Calculated properties

- tetragonal ordered Sn₀.₅Ge₂.₅Pb₂ in I4̄, tetragonal: DFT (LDA) average DOS within approximately ±0.2 eV of the Fermi level 0.138 states/eV per atom
- L12 Cu₃Zn: r2SCAN+rVV10 Fermi velocity averaged over the Fermi surface 10.85 10⁵ m/s
- Ba2FeMoO6 in P4/mmm: PW91 net magnetic moment μ 0.4 μ_B/atom [expt.: Ba2FeMoO6 (Fm-3m): saturation moment per atom = 0.37 μB (polycrystal, 8 K, SQUID magnetometry)]
- monoclinic ordered W₀.₇₅Mo₀.₂₅TiSi₂ in Pm, monoclinic: SevenNet-l3i5 (machine-learned potential) arithmetic mean of the Voigt and Reuss shear moduli 67.18 GPa, polycrystalline Young's modulus (Hill) 180.4 GPa, ν (Hill average) 0.342, longitudinal sound speed in the polycrystalline material 6.069 km/s, aggregate shear-wave velocity VS 2.971 km/s, θD^el 407.4 K
- rhombohedral HfNbCN in R3m, rhombohedral, under uniaxial strain of -3% in the [11̄00] direction: DFT (r2SCAN) average DOS within approximately ±0.2 eV of the Fermi level 0.311 states/eV per atom, Fermi velocity averaged over the Fermi surface 6.810 10⁵ m/s, total energy per atom referenced to zero strain 15.09 meV per atom, uniaxial stress (tension positive) -14.00 GPa
- monoclinic NbWS₄ in Cm, monoclinic, biaxial ε∥ = -2.4%, (100) plane: PBE+D3(BJ) mean atomic volume 17 A^3/atom
- tetragonal LaSbTe in P4/nmm, tetragonal: MACE-MPA-0 (machine-learned potential) heat of formation -1.3 eV/atom
- trigonal ordered Sn₀.₂₅Ge₀.₇₅ in P3m1, trigonal: MACE-MPA-0 (machine-learned potential) mean atomic volume 26 A^3/atom
- trigonal iridium diselenide (IrSe₂) in P3̄m1, trigonal: PBE+D3(BJ) crystal density 9.976 g cm⁻³, average nearest-neighbor distance 2.491 Å, cell parameter a 3.676 Å, unit-cell parameter c 4.980 Å, mean bond length between the Se site and its 3 nearest neighbours 2.491 Å
- tetragonal KMnAs in P4/nmm, tetragonal: DFT (r2SCAN) bulk modulus K 30 GPa
- tetragonal PtNi in P4/nmm, tetragonal, at the lattice parameters of RuNi: DFT (PBE) average nearest-neighbor distance 2.488 Å, mean bond length between the Pt site and its 12 nearest neighbours 2.672 Å
- hexagonal NiCo₂SiGe in P6̄m2, hexagonal: DFT (PBE) average DOS within approximately ±0.2 eV of the Fermi level 0.887 states/eV per atom
- monoclinic Bi₄PO₄I in C2/m, monoclinic, biaxial ε∥ = +2%, (010) plane: DFT (PBEsol) CBM effective mass 0.15 m_e
- π-phase Mg₃FeAl₉Si₅: DFT (PBE) net magnetic moment μ 0.0 μ_B/atom
- tetragonal zirconia: r2SCAN+SOC calculated electronic band gap 4.6 eV [expt.: band gap = 5.8 eV (tetragonal)]
- monoclinic InNbO₂Te₂ in P2₁, monoclinic, under uniaxial strain of +1% in the [001] direction: DFT (PBEsol) total energy per atom referenced to zero strain 0.307 meV per atom, uniaxial stress (tension positive) 0.629 GPa